DFT results

r2SCAN+rVV10 run on InBiO2 (space group P63/mmc) finished: bulk modulus K = 130 GPa
r2SCAN+rVV10 run on H3PO4 (space group R3) finished: mean atomic volume = 10.4 Å³/atom [experimental value: H3PO4 (P212121): volume = 8.90 Å³/atom (295 K, diffraction)]
r2SCAN run on CrBeLa3S7 (space group P63) finished: density = 4.34 g/cm3, energy above the lowest-energy combination of other phases = 25 meV atom⁻¹, cohesive energy = 5.29 eV per atom
r2SCAN+U run on Pt3CoO6 (space group Cmmm) finished: formation enthalpy = -0.87 eV per atom
r2SCAN run on Ga3FeV12 (space group Pmmm) finished: formation enthalpy = -0.20 eV per atom
r2SCAN+U run on NiTeO4 (space group P21/c) finished: maximum local magnetic moment = 1.71 μB, saturation magnetisation μ_0M_s = 0.00 T, FM stabilisation energy against the most favourable competing order = -16 meV per magnetic atom
r2SCAN+rVV10 run on MnAl2Te4 (space group I-42m) finished: rigidity modulus = 17 GPa, modulus of elasticity in tension = 45 GPa
r2SCAN run on Sc3NiC4 (space group Immm), (112) surface, no spin finished: specific surface energy = 1.57 J m⁻²